DFT (PBEsol) gives AlBN2 (Pmn21) a volume of 8.0 Å³ per atom.
r2SCAN meta-GGA predicts that ZnCdHg2SeS2Te (Pm) has a volume of 27.1 Å³ per atom.
MACE-MPA-0+D3(BJ) (machine-learned potential) gives rhombohedral Sb2Te3 (R-3m) (ε = +1.6% along [1-100], all other strain components zero) a lowest optical phonon at the zone centre (negative if imaginary) of 53.93 cm⁻¹.
PET-OMAD-S (machine-learned potential) predicts that AgCuPS4 (I-4) has a formation energy of -0.20 eV per atom.
HSE06 hybrid DFT gives SnCdCl6 (R-3) a calculated band gap of 3.23 eV.
MACE-MPA-0 (machine-learned potential) gives HfBaS3 (R-3c) an elastic constant C11 of 87.03 GPa, an elastic constant C12 of 88.12 GPa, an elastic constant C13 of 47.90 GPa, an elastic constant C33 of 103.1 GPa and an elastic constant C44 of -28.56 GPa.
rVV10 gives Zr2SSe2Te (P3m1) a volume of 26.9 Å³ per atom.
DFT (PBEsol) predicts that HgZn3Ba4As4 (P1) (at the lattice parameters of Ca4Zn3HgAs4) has a lowest optical phonon at the zone centre (negative if imaginary) of 38.15 cm⁻¹.
Measurements on Pd2Si (P-62m) find a volume of 13.94 Å³/atom (diffraction). HSE06 hybrid DFT gives Pd2Si (I4/mmm) a volume of 15.2 Å³ per atom.
DFT (PBEsol) gives GaIr2Sr2Si (P4mm) (remark: without LO-TO splitting) a highest zone-center phonon frequency of 358 cm⁻¹.
DFT (PBEsol) gives K3OBr (Pm-3m) a hole mass (harmonic mean over directions) of 1.164 m_e, a shear modulus (Hill average) of 14.03 GPa, a Young's modulus (Hill average) of 34.69 GPa, an elastic constant C11 of 49.24 GPa and an elastic constant C12 of 8.22 GPa.
DFT (PBEsol) predicts that NaSnAs (P3m1) (remark: doubtful) has a mean electronic relative permittivity of 13.07 and a long-wavelength refractive index (mean over directions) of 3.616.